Zr8NO2 (space group P-3m1)
functional: PBEsol
volume per atom: 18.0 Å³ per atom

hcp palladium
functional: r2SCAN
volume per atom: 15.1 Å³ per atom
experiment: Pd (Fm-3m): volume 14.71 Å³/atom (diffraction)

K$_2$SiAs$_2$ (space group Ibam, orthorhombic)
functional: PBEsol+D3(BJ)
volume per atom: 27.3 Å³ per atom

Co$_2$ZnGe (space group P4/mmm, tetragonal)
functional: r2SCAN+rVV10
volume per atom: 11.4 Å³ per atom

beta-RbCrCl$_3$
functional: HSE06
remark: not the ground state
volume per atom: 28.4 Å³ per atom

ZrPtS$_3$Se (space group P3m1, trigonal)
functional: rev-vdW-DF2
remark: doubtful: it relaxed to a cell whose proportions differ from the given one's by over 8%
volume per atom: 21.3 Å³ per atom

Ta$_3$VCo$_2$ (space group Fmm2, orthorhombic)
functional: HSE06
volume per atom: 14.5 Å³ per atom

Ti3Rh6Sn2Ge (space group Immm)
functional: r2SCAN
volume per atom: 15.0 Å³ per atom

CdS (space group Cm)
functional: PBEsol
volume per atom: 24.8 Å³ per atom
experiment: CdS (F-43m): volume 24.81 Å³/atom (diffraction)

TaNb$_2$MoAs$_4$ (space group P1, triclinic)
functional: PBEsol
volume per atom: 16.8 Å³ per atom

Li$_2$PbSnS$_2$Se$_2$ (space group P2, monoclinic)
functional: r2SCAN
volume per atom: 24.1 Å³ per atom

ordered WSi$_{1.5}$Ge$_{0.5}$ (space group Amm2, orthorhombic)
functional: PBEsol
volume per atom: 13.8 Å³ per atom